With DFT (PBEsol), we obtain for K2LiInBr2Cl4 [P1] a calculated Eg (direct) of 3.315 eV.
Calculations on CuIn4AlSe8 [P-42m] with HISS+SOC yield a calculated Eg (direct) of 1.726 eV and a direction-averaged hole mass mh (harmonic mean) of 0.471 m_e.
With revPBE0, we obtain for InAl2N3 [I-4m2] a calculated Eg (direct) of 3.673 eV.
Calculations on hexagonal delafossite YCuO2 (+1.6% uniaxial deformation along [0001], cell otherwise fixed) with DD-RSH-CAM yield a calculated Eg (direct) of 5.247 eV.
With MS-PBEl, we obtain for cubic ZnS ((110) plane strained biaxially by +1%) a calculated Eg (direct) of 2.376 eV. Measurements on unstrained ZnS (F-43m) find a band gap of 3.7 eV (295 K, optical transmission).
Calculations on RbBaSbCl6 [P312] with AM05 yield a calculated Eg (direct) of 3.672 eV.
With HSE06 hybrid DFT, we obtain for Ge2Te5 [C2/m] (on the lattice of Sn2Te5) a calculated Eg (direct) of 1.117 eV.
With r2SCAN0, we obtain for Pb7SnTe8 [Fm-3m] a calculated Eg (direct) of 1.498 eV.
Calculations on CsRbLi4Br6 [C2/m] (lattice parameters set to CsRbLi4Cl6 values) with PBEsol+D3(BJ) yield a calculated Eg (direct) of 4.724 eV.
With HSE06 hybrid DFT, we obtain for AgCuAl2Se4 [I-4] (at a pressure of 4 GPa) a calculated Eg (direct) of 2.450 eV.
Calculations on cubic Hf3N4 [I-43d] with DFT-LDA yield a calculated Eg (direct) of 1.016 eV. As measured, it has a band gap of 1.8 eV (cubic (c-Hf3N4)).
With DD-RSH-CAM+SOC, we obtain for Zn2PCl2 [C2/m] (lattice parameters set to Hg2PCl2 values) a calculated Eg (direct) of 3.768 eV.
Calculations on KTaO3 [Pm-3m] (+2.4% uniaxial deformation along [001]) with PBEsol0 yield a calculated Eg (direct) of 4.795 eV. Experiment gives unstrained KTaO3 (Pm-3m) a smallest direct gap of 4.35 eV (single crystal, spectroscopic ellipsometry).
With rSCAN, we obtain for MgPo [F-43m] a calculated Eg (direct) of 1.649 eV.
With DFT-LDA, we obtain for ilmenite LiNbO3 a calculated Eg (direct) of 3.941 eV. Experiment gives LiNbO3 (R3c) a smallest direct gap of 4.12 eV (optical absorption).
Calculations on Ga2AlBP4 [P3m1] (+3% equibiaxial strain in (10-10), other strain components zero) with TASK yield a calculated Eg (direct) of 1.040 eV.
Calculations on Cd3PBrI2 [Pm] (+0.75% uniaxial deformation along [010]) with HSE06 hybrid DFT yield a calculated Eg (direct) of 2.166 eV.
With HSE06 hybrid DFT, we obtain for ordered In0.6Al0.4P0.4As0.6 [R3m] ((0001) plane strained biaxially by +1%) a calculated Eg (direct) of 1.206 eV, a strain energy per atom of 2.269 meV atom⁻¹ and a mean biaxial stress (tension positive) of 1.429 GPa.
With HSE06 hybrid DFT, we obtain for YTeH [P63/mmc] a calculated Eg (direct) of 2.370 eV.
Calculations on Mg3Zn3S2Se4 [Cm] (-1% uniaxial deformation along [010]) with revPBE0 yield a calculated Eg (direct) of 3.748 eV.
Calculations on Cs2RbMg3H9 [R-3m] (-3% uniaxial deformation along [11-20]) with DFT (PBEsol) yield a calculated Eg (direct) of 3.347 eV.
Calculations on ordered ZnSe0.25Te0.75 [P3m1] with mTASK yield a calculated Eg (direct) of 2.000 eV.
Calculations on Na2AgAs [Cmcm] with GW (G0W0 from r2SCAN) yield a calculated Eg (direct) of 1.087 eV.
With HSE06 hybrid DFT, we obtain for SnSi5 [P3m1] (lattice parameters set to GeSi5 values) (remark: doubtful) a calculated Eg (direct) of 1.157 eV.